Cd3STe2 (#164) by MACE-MPA-0 (machine-learned potential) -> formation energy -0.34 eV/atom
rock-salt PbTe (#225) by DFT (r2SCAN) -> calculated smallest direct gap 1.006 eV [lab value: smallest direct gap 0.32 eV (rocksalt, 300 K)]
SiC (#156) by vdW-DF-cx -> volume 10.7 Å³/atom [lab value: SiC (27-layer polytype, R3m): volume 10.34 Å³/atom (diffraction)]
Cd2SSe (#156), -4.5% (0001) biaxial strain, out-of-plane dimension fixed by DFT (PBEsol) -> energy relative to the unstrained cell 47.96 meV/atom, mean in-plane stress, positive in tension -6.883 GPa
ZrCuSi2 (#129) by DFT (r2SCAN) -> lattice constant a 3.687 Å, lattice constant c 9.105 Å, density 5.660 g/cm³, mean distance to the nearest neighbour 2.534 Å, shortest distance from Cu to its first shell of neighbours 2.387 Å, longest distance from Cu to its first shell of neighbours 2.607 Å
Pr2SnPb2 (P4/mbm) by DFT (PBEsol) -> density of states within about 0.2 eV of the Fermi level 3.637 states/eV per atom, spin polarisation near the Fermi level 84.81 %, largest spin moment on one atom 2.125 μB
Mg2CdZnO4 (P3m1), P3m1 order with 20% unlike pairs by DFT (PBEsol) -> energy relative to the P3m1 order with 40% unlike pairs 7.384 meV/atom
HfZrN2O (#8) by MACE-MPA-0 (machine-learned potential) -> shear modulus (Hill average) 77.74 GPa, Young's modulus (Hill average) 206.2 GPa, Poisson's ratio (Hill average) 0.326, longitudinal speed of sound in a polycrystal 5.953 km/s, transverse speed of sound in a polycrystal 3.026 km/s, elastic Debye temperature 437.7 K
ScCu2InO4 (C2/m) by DFT-LDA -> volume 12.9 Å³/atom
CaPbZr2O6 (#38) by DFT (PBEsol) -> calculated smallest direct gap 3.328 eV
WReS4 (#187), at p = 3 GPa by rev-vdW-DF2 -> volume 16.8 Å³/atom
C11b Hf2Cu by DFT (PBE) (remark: doubtful: it includes the strain energy of another functional's geometry) -> formation energy -0.16 eV/atom
MgPb4Se2Te3 (#119) by DFT (PBEsol) -> hole mass (harmonic mean over directions) 0.465 m_e
wurtzite CdSe (P63mc) by DFT-LDA -> bulk modulus 61 GPa [lab value: bulk modulus 53 GPa (wurtzite)]
InGa2P3 (R3), at 4.5 GPa by PET-OMAD-S (machine-learned potential) -> volume 20.7 Å³/atom
TiWCN (R3m) by SevenNet-l3i5 (machine-learned potential) -> volume 10.2 Å³/atom